Relaxed structures from a DFT study of interstitial P in GeAsSe (Pnna)

They can include metastable forms and reference structures, such as a clean host or a free molecule. Learned potentials proposed many of the starting structures, and made any amorphous part.

A periodic cell (As16Ge16PSe16, charge +1), relaxed in r2SCAN+rVV10 with forces of up to 0.11 eV/Å left:
49
Lattice="10.1717 0 0 0 10.1885 0 0 0 11.9088" pbc="T T T"
Se 0.366 8.538 1.323
Se 5.518 8.509 1.251
Se 7.351 1.543 1.365
Se 2.073 1.557 1.37
As 4.748 4.129 1.504
As 2.992 5.863 1.507
As 9.92 4.024 1.692
As 8.189 5.737 1.797
Ge 6.401 10.09 2.771
Ge 3.63 2.455 2.925
Ge 4.074 7.575 2.905
Ge 1.274 10.107 2.879
Ge 8.72 2.415 3.11
Ge 9.223 7.567 3.051
Ge 6.289 4.932 3.229
Ge 1.404 5.029 3.218
As 4.741 0.816 4.359
As 3.016 9.238 4.39
As 8.002 9.181 4.423
As 9.769 0.735 4.533
Se 5.461 6.637 4.615
Se 7.287 3.433 4.74
Se 2.405 3.497 4.681
Se 0.507 6.652 4.689
Se 9.965 3.525 7.077
Se 8.102 6.816 7.214
Se 4.723 3.509 7.252
Se 2.904 6.692 7.268
As 7.174 0.968 7.367
As 0.439 9.329 7.437
As 5.428 9.357 7.387
As 2.208 0.886 7.486
Ge 8.915 5.041 8.526
Ge 3.87 5.123 8.745
Ge 6.561 7.711 8.791
Ge 8.906 0.165 8.916
Ge 1.107 2.6 8.852
Ge 6.169 2.59 8.934
Ge 1.531 7.707 8.922
Ge 3.842 0.016 9.114
P 0.44 5.861 9.959
As 2.138 4.288 10.348
As 7.33 4.366 10.3
As 5.556 6.052 10.291
Se 9.77 1.723 10.469
Se 7.756 8.978 10.47
Se 4.709 1.643 10.596
Se 2.917 8.605 10.62
As 8.87 6.757 11.418

A periodic cell (As16Ge16PSe16, charge +1), relaxed in r2SCAN+rVV10 with forces of up to 0.13 eV/Å left:
49
Lattice="10.1717 0 0 0 10.1885 0 0 0 11.9088" pbc="T T T"
Se 1.67 3.029 0.537
P 2.929 1.218 1.248
Se 0.467 8.586 1.335
Se 7.223 1.671 1.379
Se 5.544 8.633 1.444
As 9.596 4.504 1.586
As 3.047 6.011 1.609
As 4.812 4.303 1.678
As 7.888 6.25 1.744
Ge 1.401 0.117 2.666
Ge 6.457 0.055 2.93
Ge 3.8 2.52 3.013
Ge 8.671 2.697 2.958
Ge 1.276 5.178 3.112
Ge 4.047 7.716 3.066
Ge 9.227 7.78 3.086
Ge 6.354 5.223 3.356
As 9.958 1.084 4.306
As 2.919 9.405 4.413
Se 2.117 3.413 4.467
As 8.212 9.486 4.472
As 4.796 0.902 4.562
Se 7.348 3.582 4.728
Se 0.441 6.707 4.704
Se 5.329 6.747 4.822
Se 4.725 3.3 7.301
Se 9.828 3.352 7.268
Se 7.973 6.481 7.251
Se 2.822 6.338 7.373
As 2.16 0.67 7.521
As 7.255 0.681 7.473
As 0.449 9.053 7.485
As 5.478 9.135 7.51
Ge 3.979 4.908 8.814
Ge 8.905 4.939 8.766
Ge 0.93 2.24 8.915
Ge 6.215 2.359 8.939
Ge 6.582 7.451 8.921
Ge 1.529 7.48 9.03
Ge 8.912 9.937 9.048
Ge 3.856 10.042 9.142
As 2.025 4.006 10.225
As 7.273 4.049 10.389
As 0.332 5.849 10.446
As 5.544 5.803 10.436
Se 9.712 1.339 10.599
Se 4.802 1.45 10.609
Se 8.07 8.335 10.563
Se 2.987 8.44 10.64

A periodic cell (As32Ge32PSe32, charge +1), relaxed in r2SCAN+rVV10:
97
Lattice="10.1717 10.1885 0 10.1717 -10.1885 0 10.1717 0 -11.9088" pbc="T T T"
Se 15.614 -1.572 -10.623
Se 20.742 -1.587 -10.608
Se 12.353 1.572 -10.564
Se 17.459 1.637 -10.562
Se 22.531 1.629 -10.585
Se 27.657 1.568 -10.578
Se 25.845 -1.618 -10.544
Se 20.726 8.585 -10.487
As 14.864 -5.947 -10.355
As 18.232 -4.222 -10.367
As 19.974 -5.973 -10.344
As 13.101 -4.214 -10.344
As 23.342 -4.224 -10.335
As 14.932 4.231 -10.277
As 19.934 4.279 -10.214
As 18.158 5.967 -10.004
Ge 16.539 0.004 -9.123
Ge 21.638 0.012 -9.119
Ge 26.748 -0.005 -9.072
Ge 11.457 0.023 -9.019
Ge 18.867 -7.627 -8.909
Ge 14.204 -2.515 -8.945
Ge 19.323 -2.541 -8.947
Ge 24.404 -2.549 -8.888
Ge 13.782 2.537 -8.931
Ge 18.843 2.549 -8.857
Ge 23.962 2.565 -8.923
Ge 16.54 -5.064 -8.769
Ge 21.648 -5.089 -8.752
Ge 21.664 5.129 -8.663
Ge 19.364 7.679 -8.746
Ge 16.461 5.03 -8.504
As 13.156 -0.851 -7.461
As 18.213 -0.872 -7.524
As 23.309 -0.84 -7.505
As 14.898 0.888 -7.501
As 19.974 0.86 -7.497
As 25.063 0.896 -7.501
As 8.055 -0.815 -7.409
As 9.793 0.935 -7.44
Se 17.418 -6.665 -7.276
Se 15.627 -3.466 -7.29
Se 20.741 -3.482 -7.274
Se 12.394 3.518 -7.263
Se 22.583 3.51 -7.225
Se 10.65 -3.466 -7.132
Se 17.458 3.414 -7.106
Se 15.581 6.723 -7.138
Se 18.145 -3.447 -4.786
Se 9.803 3.353 -4.832
Se 13.169 6.695 -4.727
Se 14.89 -6.744 -4.599
Se 7.996 -3.514 -4.619
Se 13.14 -3.5 -4.605
Se 14.865 3.49 -4.634
Se 20.013 3.5 -4.617
As 20.802 -0.774 -4.539
As 5.469 -0.907 -4.363
As 10.581 -0.894 -4.389
As 15.625 -0.823 -4.442
As 7.199 0.837 -4.396
As 12.321 0.857 -4.42
As 17.404 0.925 -4.43
As 22.585 0.946 -4.405
Ge 8.809 4.979 -3.478
Ge 13.999 5.121 -3.164
Ge 11.74 7.738 -3.166
Ge 8.924 -5.091 -3.133
Ge 14.026 -5.114 -3.129
Ge 16.707 -2.564 -3.11
Ge 11.286 -7.603 -2.96
Ge 11.704 -2.543 -2.957
Ge 11.184 2.544 -3.043
Ge 16.306 2.575 -2.966
Ge 6.597 -2.554 -2.947
Ge 19.169 0.101 -2.912
Ge 6.186 2.534 -2.92
Ge 8.894 -0.007 -2.807
Ge 13.981 0.024 -2.789
Ge 3.838 0.005 -2.749
P 10.574 5.927 -2.23
As 15.728 -4.197 -1.575
As 7.377 4.337 -1.577
As 12.178 4.337 -1.62
As 12.349 -5.937 -1.504
As 10.592 -4.201 -1.533
As 17.411 4.231 -1.532
As 15.653 5.966 -1.527
Se 18.108 -1.475 -1.418
Se 9.872 -8.605 -1.311
Se 2.809 -1.618 -1.33
Se 8.014 -1.591 -1.293
Se 13.102 -1.565 -1.291
Se 9.784 1.638 -1.35
Se 14.878 1.634 -1.304
Se 4.75 1.577 -1.248
As 9.073 6.642 -0.547

A periodic cell (As16Ge16PSe16, atomic moments summing to 0.6 μB), relaxed in r2SCAN+rVV10 with forces of up to 0.14 eV/Å left:
49
Lattice="10.1717 0 0 0 10.1885 0 0 0 11.9088" pbc="T T T"
Se 1.994 1.554 1.336
Se 5.436 8.57 1.257
Se 7.278 1.56 1.381
Se 0.277 8.508 1.397
As 2.94 5.864 1.476
As 4.698 4.131 1.57
As 9.642 4.246 1.62
As 7.844 5.891 1.894
Ge 6.312 10.135 2.796
Ge 3.506 2.469 2.919
Ge 3.974 7.607 2.876
Ge 1.139 10.158 2.878
Ge 8.624 2.492 3.127
Ge 1.25 5.095 3.118
Ge 9.072 7.589 3.123
Ge 6.18 4.936 3.371
As 4.613 0.828 4.372
As 2.888 9.248 4.365
As 7.907 9.242 4.471
As 9.669 0.777 4.558
Se 2.182 3.509 4.596
Se 0.433 6.66 4.695
Se 5.267 6.675 4.654
Se 7.143 3.358 4.823
Se 9.943 3.424 7.065
Se 8.028 6.704 7.114
Se 4.75 3.473 7.226
Se 3.1 6.758 7.273
As 0.532 9.385 7.348
As 2.324 0.914 7.447
As 7.242 0.914 7.4
As 5.537 9.315 7.475
Ge 8.972 5.036 8.458
Ge 4.016 5.122 8.725
Ge 1.176 2.583 8.817
Ge 1.652 7.786 8.835
Ge 9 0.11 8.911
Ge 6.3 2.636 8.922
Ge 6.705 7.671 8.86
Ge 3.935 0.046 9.135
P 0.601 5.873 9.752
As 2.221 4.311 10.252
As 5.666 6.036 10.345
As 7.556 4.441 10.399
Se 8.186 8.674 10.446
Se 9.892 1.671 10.46
Se 4.801 1.681 10.586
Se 2.915 8.677 10.624
As 9.371 6.223 11.536

A periodic cell (As16Ge16PSe16, charge +1), relaxed in HSE06 with forces of up to 0.14 eV/Å left:
49
Lattice="10.1717 0 0 0 10.1885 0 0 0 11.9088" pbc="T T T"
Se 0.366 8.541 1.34
Se 5.527 8.512 1.272
Se 2.086 1.567 1.387
Se 7.339 1.55 1.377
As 4.752 4.129 1.535
As 3.011 5.857 1.538
As 9.917 4.041 1.706
As 8.192 5.75 1.821
Ge 6.418 10.089 2.776
Ge 3.632 2.457 2.938
Ge 4.095 7.572 2.917
Ge 1.286 10.108 2.869
Ge 8.716 2.422 3.098
Ge 9.241 7.57 3.064
Ge 6.305 4.936 3.239
Ge 1.41 5.023 3.223
As 4.741 0.797 4.344
As 3.019 9.232 4.379
As 8.022 9.19 4.418
As 9.776 0.736 4.502
Se 5.479 6.638 4.612
Se 7.281 3.41 4.727
Se 2.386 3.477 4.677
Se 0.532 6.653 4.679
Se 9.919 3.491 7.097
Se 8.116 6.83 7.214
Se 4.686 3.5 7.276
Se 2.929 6.707 7.262
As 7.162 0.972 7.383
As 0.439 9.357 7.448
As 5.438 9.363 7.41
As 2.201 0.902 7.497
Ge 8.898 5.043 8.518
Ge 3.857 5.135 8.747
Ge 6.573 7.697 8.79
Ge 8.899 0.174 8.921
Ge 1.082 2.607 8.861
Ge 6.141 2.586 8.93
Ge 1.548 7.718 8.889
Ge 3.832 0.007 9.108
P 0.426 5.901 9.902
As 2.101 4.32 10.336
As 7.318 4.341 10.264
As 5.567 6.037 10.28
Se 9.751 1.728 10.466
Se 7.775 8.947 10.464
Se 4.705 1.624 10.578
Se 2.933 8.578 10.592
As 8.862 6.739 11.415

A periodic cell (As16Ge16PSe16, charge +1), relaxed in DD-RSH-CAM with forces of up to 0.12 eV/Å left:
49
Lattice="10.1717 0 0 0 10.1885 0 0 0 11.9088" pbc="T T T"
Se 0.366 8.539 1.339
Se 5.527 8.512 1.269
Se 2.083 1.567 1.385
Se 7.337 1.551 1.376
As 4.752 4.128 1.527
As 3.01 5.859 1.529
As 9.921 4.036 1.7
As 8.195 5.748 1.817
Ge 6.416 10.09 2.775
Ge 3.63 2.457 2.938
Ge 4.097 7.572 2.917
Ge 1.285 10.108 2.87
Ge 8.714 2.422 3.099
Ge 9.244 7.57 3.066
Ge 6.303 4.935 3.239
Ge 1.411 5.023 3.223
As 4.742 0.8 4.351
As 3.019 9.232 4.386
As 8.02 9.189 4.424
As 9.776 0.738 4.511
Se 5.48 6.638 4.613
Se 7.282 3.413 4.73
Se 2.387 3.478 4.679
Se 0.535 6.652 4.683
Se 9.92 3.493 7.096
Se 8.117 6.829 7.213
Se 4.687 3.499 7.272
Se 2.931 6.707 7.26
As 7.162 0.974 7.375
As 0.437 9.354 7.442
As 5.437 9.36 7.402
As 2.202 0.9 7.49
Ge 8.899 5.043 8.52
Ge 3.858 5.134 8.746
Ge 6.576 7.698 8.791
Ge 8.899 0.177 8.92
Ge 1.083 2.607 8.859
Ge 6.138 2.585 8.931
Ge 1.549 7.715 8.889
Ge 3.833 0.006 9.109
P 0.427 5.9 9.91
As 2.103 4.319 10.342
As 7.319 4.338 10.268
As 5.57 6.036 10.285
Se 9.752 1.729 10.467
Se 7.767 8.957 10.465
Se 4.7 1.626 10.58
Se 2.933 8.576 10.594
As 8.858 6.745 11.415

A periodic cell (As16Ge16PSe16, atomic moments summing to 0.6 μB), relaxed in r2SCAN+rVV10:
49
Lattice="10.1717 0 0 0 10.1885 0 0 0 11.9088" pbc="T T T"
Se 0.263 8.556 1.169
Se 7.228 1.535 1.328
Se 2.117 1.629 1.256
Se 5.477 8.518 1.268
As 4.685 4.089 1.526
As 2.965 5.846 1.512
As 8.041 5.83 1.486
As 9.788 4.11 1.565
Ge 1.164 10.162 2.631
Ge 6.325 10.117 2.795
Ge 4.072 7.525 2.9
Ge 9.078 7.577 2.88
Ge 3.549 2.469 2.977
Ge 8.655 2.465 3.001
Ge 1.271 5.042 3.145
Ge 6.371 4.991 3.084
As 2.841 9.216 4.19
As 4.613 0.761 4.39
As 9.766 0.773 4.378
As 8.001 9.218 4.372
Se 7.252 3.446 4.648
Se 5.472 6.565 4.574
Se 0.33 6.674 4.57
Se 2.175 3.469 4.654
Se 3.449 7.93 6.627
Se 8.014 6.616 7.337
Se 4.644 3.421 7.359
P 2.263 6.23 7.41
Se 9.763 3.441 7.457
As 5.632 9.463 7.539
As 2.072 0.812 7.614
As 7.364 1.033 7.664
As 0.327 9.249 7.654
Ge 3.683 5.042 8.788
Ge 8.826 5.051 8.921
Ge 6.577 7.67 8.916
Ge 1.037 2.477 9.113
Ge 6.063 2.555 9.07
Ge 1.33 7.524 9.1
Ge 3.826 10.147 9.117
Ge 8.9 10.185 9.268
As 5.348 6.057 10.307
As 2.124 4.171 10.511
As 7.056 4.292 10.474
As 0.293 5.873 10.582
Se 2.987 8.459 10.552
Se 4.671 1.525 10.692
Se 7.912 8.571 10.671
Se 9.797 1.55 10.794
